* delta-tungsten mononitride (space group No. 187): DFT-PBE volume 10.3 Å³/atom [observed: volume = 10.23 Å³/atom (diffraction)]
* FeCoNi (space group I4mm): EAM (force field) volume 11.3 Å³/atom